First-principles data

| crystal | space group | case | method | ΔEf [eV atom⁻¹] | measured |
|---|---|---|---|---|---|
| orthorhombic CuPdO2 | No. 53 | - | PBE | -0.54 | - |
| Hf2(CN2)N2 | Immm | - | r2SCAN | -1.30 | - |
| Na3AuO2 | P42/mnm | - | r2SCAN | -1.20 | - |
| orthorhombic TlCuHfSe3 | No. 63 | - | r2SCAN+rVV10 | -0.99 | - |
| BiSeBr | P3m1 | - | r2SCAN+rVV10 | -0.63 | - |
| willemite-II Si3N4 | - | - | r2SCAN | -1.18 | Si3N4 (β, P63): formation enthalpy = -827.8 kJ/mol |
| V2O5 | C2 | - | r2SCAN | -2.43 | V2O5 (Pmmn): formation enthalpy = -1600 kJ/mol (298 K) |
| rhombohedral Mg2AlTaO6 | No. 146 | - | r2SCAN | -3.12 | - |
| 6R-PbI2 | R-3m | - | r2SCAN+rVV10 | -0.73 | PbI2 (P-3m1): formation enthalpy = -175 kJ/mol |
| triclinic Ca3Rh4CdIn2 | No. 2 | non-spin-polarized | r2SCAN | -0.45 | - |
| monoclinic Cs2Sn4Se9 | No. 5 | - | r2SCAN+rVV10 | -0.67 | - |
| trigonal Ba2Sr2Bi2O9 | No. 164 | - | r2SCANh | -2.12 | - |
| monoclinic NaV2O4 | No. 13 | - | r2SCAN+rVV10 | -2.55 | - |
| CoSnF6 | R-3 | - | r2SCAN+U | -2.61 | - |
| monoclinic Pr2CoPtO6 | No. 14 | - | r2SCAN+U | -2.41 | - |
| tetragonal CrO | No. 131 | - | HSE06 | -2.01 | - |